formula, symmetry, case, theory, remark, "speed of sound (longitudinal, polycrystalline) [km s⁻¹]", transverse elastic wave velocity in the polycrystal [km s⁻¹], θD from the mean sound velocity [K], lab value
IrRe3, Pm-3m, on the lattice of Mn3Ir, SevenNet-0 (machine-learned potential), -, 6.820, 2.262, 334.8, -
Ni3GaC, Pm-3m, -, MACE-MPA-0 (machine-learned potential), -, 5.470, 2.566, 389.1, -
GeMn, Pm-3m, -, PET-OMat-S (machine-learned potential), doubtful: the cell is unstable against strain in DFT, 4.977, 1.884, 273.3, -
P2Pd, Pa-3, -, PET-MAD-S 1.6 (machine-learned potential), -, 6.404, 3.502, 463.4, -
Al4CoMn4Rh7, P-43m, -, SevenNet-0 (machine-learned potential), -, 5.675, 2.429, 342.1, -
GeMg2Se4, Fd-3m, -, DFT (r2SCAN), -, 4.732, 2.548, 297.9, -
CdF3Na, Pm-3m, -, PET-MAD-S 1.6+D3(BJ) (machine-learned potential), -, 4.986, 2.369, 313.3, -
ZrCd3, Pm-3m, -, MACE-MPA-0 (machine-learned potential), -, 3.891, 2.241, 266.0, -
Cl6TlW, F-43m, -, PET-MAD-S 1.6 (machine-learned potential), -, 2.109, 1.085, 117.5, -
Al2CoPd6, Fmmm, -, DFT (r2SCAN), not the ground state, 5.046, 2.431, 335.9, -
MnNiRhTa, I-4m2, -, DFT (PBEsol), -, 5.307, 2.811, 396.2, -
zinc-blende ClCu, F-43m, -, PET-MAD-S 1.6 (machine-learned potential), -, 4.151, 1.518, 192.0, "longitudinal speed of sound 3.512 km/s (zincblende, Hill average from single-crystal stiffnesses, ultrasonic pulse), transverse speed of sound 1.456 km/s (zincblende, Hill average from single-crystal stiffnesses, ultrasonic pulse), Debye temperature 179 K"
Ru2Sc, Fd-3m, -, MACE-MPA-0 (machine-learned potential), -, 5.798, 2.630, 346.2, -
SSnSr3, Pm-3m, -, GAM, -, 3.832, 2.302, 225.8, -
CaO12Zn7, Im-3, -, PET-OMat-S (machine-learned potential), -, 5.337, 2.412, 364.0, -
Ir4N, Pm-3m, -, MACE-MPA-0 (machine-learned potential), -, 4.440, 2.090, 299.6, -